First-principles data

1. LuYO2(O2) (No. 8): r²SCAN calculated band gap E_g 4.3 eV
2. Ruddlesden-Popper Ba2SnO4 (I4/mmm): HSE06 calculated band gap E_g 4.4 eV
3. calcium orthogermanate (No. 55): DD-r2SCANH with spin-orbit coupling calculated band gap E_g 5.9 eV
4. Hg2CdTe2S (No. 156): HSE06 calculated band gap E_g 0.2 eV
5. Cd3Se2S (No. 9): G0W0 with spin-orbit coupling calculated band gap E_g 1.8 eV
6. GeSi2Se6 (No. 43): HSE06 calculated band gap E_g 2.8 eV
7. Zr2CuGa3 (No. 8): r2SCAN+rVV10 calculated band gap E_g 0.0 eV
8. Hf4C3P (No. 166): r²SCAN calculated band gap E_g 0.0 eV
9. trigonal lithium hexafluorozirconate: HSE06 calculated band gap E_g 9.0 eV
10. SbSiTe3 (R-3): G0W0 with spin-orbit coupling calculated band gap E_g 0.8 eV; vs measured: band gap = 0.6 eV (powder, optical absorption edge)
11. NiAs-type barium oxide (No. 194): HSE06 calculated band gap E_g 3.8 eV; vs measured: BaO (Fm-3m): band gap = 4.2 eV (single crystal)
12. weberite-type Sm3NbO7 (No. 63): HSE06 (remark: 4f levels left out) calculated band gap E_g 4.3 eV